Q: What does PET-MAD-S 1.6 (machine-learned potential) give for BiO4Sb [P-1, triclinic] (under 5 GPa pressure)?
A: The enthalpy with the P-4m2 phase taken as zero is -318.8 meV atom⁻¹.

Q: What does r²SCAN give for Cr2Mg2O9Ta2 [C2/c, monoclinic]?
A: The maximum atom-resolved spin moment is 3.700 μB.

Task: estimate the PET-MAD-S 1.6 (machine-learned potential) result for GaVS4 [Cmmm].
Answer: lowest Γ-point phonon frequency excluding acoustic modes (imaginary reported as negative) -127.0 cm⁻¹

Q: What does LDA give for Cd2S2SeSn [Imm2, orthorhombic]?
A: The DOS near EF (about ±0.2 eV) is 0.168 states/eV per atom.

Task: estimate the PBE result for Hf3Ni2Si3 [Cmcm, orthorhombic].
Answer: E_form -0.88 eV per atom

Q: What does LDA+U give for a 2D form of Cl2Pb?
A: The computed electronic band gap is 2.83 eV.

Task: estimate the HSE06 result for orthorhombic CrO4V.
Answer: maximum atom-resolved spin moment 2.885 μB
Experiment gives it an ordered moment of 2.1 μB (CrO4V type, for Cr, neutron diffraction).

Q: What does PBEsol give for AlAs2Ga [P3m1, trigonal] (same cell size and shape as GaAlP2)?
A: The elastic stiffness constant C33 is 205.9 GPa, the elastic stiffness constant C44 is 29.56 GPa, the Hill-averaged Poisson ratio is 0.350, the aggregate compressional wave velocity VP is 5.736 km/s, the S-wave velocity of the polycrystalline material is 2.754 km/s and the elastic Debye temperature θD is 337.9 K.

Q: What does PBEsol give for GaAl3AsSb3 [Cm] (-1% biaxial strain in the (100) plane)?
A: The V/N is 27.1 A^3/atom.

Q: What does PBEsol give for BiGaN4Sc2 [C2/m, monoclinic]?
A: The mass per unit volume is 7.213 g/cm³, the mean NN distance is 2.195 Å, the unit-cell edge length a is 10.79 Å, the lattice constant b is 3.200 Å, the cell parameter along the c axis is 5.732 Å and the conventional unit cell angle β is 98.78 °.

Q: What does PBEsol give for a sheet of HfZrSe4?
A: The unit-cell edge length a is 3.729 Å, the lattice constant b is 6.445 Å, the mean NN distance is 2.658 Å, the height difference Δz between the highest and lowest atoms is 3.155 Å, the shortest Se–neighbor distance in the first coordination shell is 2.652 Å and the d_max from Se to its first coordination shell is 2.677 Å.

Task: estimate the PBE result for a 2D form of Cr2GeI2Pb (under an in-plane biaxial strain of +0.5%).
Answer: net spin moment 1.36 μB/atom

Task: estimate the MACE-MPA-0 (machine-learned potential) result for AsW [I4_1md, tetragonal].
Answer: bulk modulus B 206 GPa

Task: estimate the r²SCAN result for O5SnW [I4mm, tetragonal] (same cell size and shape as TiWO5).
Answer: computed electronic band gap 2.88 eV

Q: What does r²SCAN give for Al4N6ScY [Cm, monoclinic] (-1.5% isotropic strain within the (001) plane)?
A: The orientationally averaged effective hole mass (harmonic average) is 0.534 mₑ, the elastic strain energy is 3.515 meV atom⁻¹ and the mean biaxial stress (tension positive) is -4.167 GPa.

Q: What does PBEsol give for Nb2O10TaV [Amm2, orthorhombic]?
A: The unit-cell edge length a is 7.010 Å, the lattice constant b is 7.027 Å, the cell parameter along the c axis is 9.256 Å, the mass per unit volume is 4.208 g/cm³ and the mean NN distance is 1.813 Å.

Task: estimate the PBE result for PdPtSi2 [Pmn2_1, orthorhombic].
Answer: d_max from Si to its first coordination shell 2.858 Å

Task: estimate the PBEsol result for Sn3SiGe4 [R3] (+1% biaxial strain in the (0001) plane).
Answer: DOS near EF (about ±0.2 eV) 0.341 states/eV per atom, elastic strain energy 1.173 meV atom⁻¹ and mean biaxial stress (tension positive) 0.785 GPa

Q: What does PET-OMAD-S (machine-learned potential) give for CdSe [Fm-3m]?
A: The aggregate compressional wave velocity VP is 3.868 km/s, the S-wave velocity of the polycrystalline material is 2.064 km/s and the elastic Debye temperature θD is 243.8 K.
When CdSe (P63mc) is measured, the longitudinal speed of sound is 3.57 km/s (single crystal, low temperature, resonant Brillouin scattering), the transverse speed of sound is 1.54 km/s (single crystal, 300 K, piezoelectrically active shear mode) and the Debye temperature is 180 K.

Task: estimate the PBE result for In2NdNi9 [P4/mbm, tetragonal] (remark: 4f levels left out).
Answer: computed Eg sampled on the k-grid (possibly larger than the full-zone gap, set to 0 when less than 0.1 eV) 0.00 eV

Task: estimate the r²SCAN result for LuTe2Tl [I4/mcm, tetragonal] (remark: doubtful: the cell is unstable against strain in DFT).
Answer: elastic stiffness constant C11 32.06 GPa, elastic stiffness constant C12 9.05 GPa, elastic stiffness constant C13 12.22 GPa, elastic stiffness constant C33 67.62 GPa and elastic stiffness constant C44 -16.21 GPa

Q: What does rev-vdW-DF2 give for AsI3 [R-3, rhombohedral] (under 4 GPa pressure) (remark: without LO-TO splitting)?
A: The ω_max(Γ) is 208 cm⁻¹.
In the lab, AsI3 (R-3) at ambient pressure shows a highest zone-centre phonon of 216 cm⁻¹ (solid-state vibrational spectra).

Q: What does LAK give for ScAlSiO [R-3m]?
A: The DOS near EF (about ±0.2 eV) is 0.101 states/eV per atom.

Q: What does PET-OMAD-S+D3(BJ) (machine-learned potential) give for K2NiF4-type Ba2O4Zr?
A: The V/N is 16.3 A^3/atom.
When it is measured, the volume is 17.16 Å³/atom (diffraction).

Q: What does PBEsol give for CuGaInO4 [R3m, rhombohedral] (under 7.5 GPa pressure)?
A: The DOS near EF (about ±0.2 eV) is 0.307 states/eV per atom, the electron spin polarization in an energy window around EF is -84.61 % and the maximum atom-resolved spin moment is 0.619 μB.

Q: What does PBE+D3(BJ) give for a 2D form of GeSSe (under an in-plane biaxial strain of -2%)?
A: The lowest Γ-point phonon frequency excluding acoustic modes (imaginary reported as negative) is 84.60 cm⁻¹.

Task: estimate the PBEsol result for AlBi2O6Sc [R3, rhombohedral] (remark: without LO-TO splitting).
Answer: ω_max(Γ) 589 cm⁻¹

Q: What does PET-OMat-S (machine-learned potential) give for Fe7Ni [C2/m, monoclinic] (+2% (001) biaxial strain, out-of-plane dimension fixed)?
A: The elastic strain energy is 10.23 meV atom⁻¹ and the mean biaxial stress (tension positive) is 6.994 GPa.

Task: estimate the PBEsol result for PtSi2Zr [Pmc2_1, orthorhombic] (+2% uniaxial deformation along [010]).
Answer: d_max from Si to its first coordination shell 3.018 Å and average transverse strain -0.860 %

Task: estimate the LAK result for a sheet of WMo3SSe7 (-1% biaxial strain in its plane).
Answer: computed minimum direct band gap 1.602 eV

Q: What does SCAN give for RuSi2 [Fm-3m] (remark: without LO-TO splitting)?
A: The ω_max(Γ) is 281 cm⁻¹.

Q: What does PBEsol give for TlF [Pm-3m]?
A: The V/N is 18.4 A^3/atom.
In experiments on TlF (Pma2), the volume is 21.63 Å³/atom (diffraction).